First-principles data

Within r²SCAN, a slab cut parallel to the (001) plane of GeNi3Si2 (t_film ≈ 8 Å, surface ∥ parent {101}_tet) is found to have a density of states within about 0.2 eV of the Fermi level of 0.439 states/eV per atom. N substituting for C (site 3 of 7) in 21R-SiC [R3m] (14.3% N) was studied in GFN1-xTB (tight binding), where its calculated widest gap near the Fermi level equals 1.591 eV and its calculated gap between filled and empty levels equals 0.000 eV. When undoped SiC (21R, R3m) is measured, the band gap is 2.86 eV (exciton energy gap, at 4.2 or 6 K). Within r2SCAN+D3(BJ)-ATM+SOC, the neutral Ti vacancy (VTi) (site 3 of 3) in CNTiW [P3] (36-atom simulation cell) is found to have a density of states within about 0.4 eV of the Fermi level of 0.370 states/eV per atom. Within AM05, Hf substituting for Zr (HfZr) (14-fold site) in GeNZr3 [Cmcm] (substitution level 1/18) is found to have a density of states within about 0.4 eV of the Fermi level of 0.475 states/eV per atom. Within HSE, C substituting for N (CN) in Hf2NZr [Cmmm] (substitution level 1/9) is found to have a density of states within about 0.4 eV of the Fermi level of 0.393 states/eV per atom. Within r²SCAN, a CdPb2S5Sn2(11-20) slab [R-3m] (6.1 Å thick film) is found to have an electron affinity of 4.50 eV. Within r²SCAN, Cr3Mo4Ta2V2W5 [I-42m] (remark: doubtful: the reference from which the result counts may be unsound) is found to have a formation energy of 0.05 eV per atom. Within HSE, a BaSe4TiZn(100) slab [P4/nbm] (12.2 Å thick film) is found to have an ionization energy of 6.37 eV. Within r2SCAN+D3(BJ)-ATM, AgBaBi [P4/nmm] is found to have a volume of 32.6 Å³ per atom. As measured, AgBaBi (P63/mmc) has a volume of 32.17 Å³/atom (293 K, diffraction). Within GGA-PBEsol, C3La2MoW [Cm] is found to have a lowest optical phonon at the zone centre (negative if imaginary) of 107.5 cm⁻¹. Within HSE, Pd6CuAl2 [Fmmm] (remark: doubtful: it includes the strain energy of another functional's geometry) is found to have a formation energy of -0.76 eV per atom. Within r²SCAN, the (10-10) surface of MgScGa [P63/mmc] (16.4 Å film) is found to have a mean distance to the nearest neighbour of 2.803 Å, a distance between the film's outermost nuclei of 15.19 Å and a shortest distance between two atoms of 2.740 Å.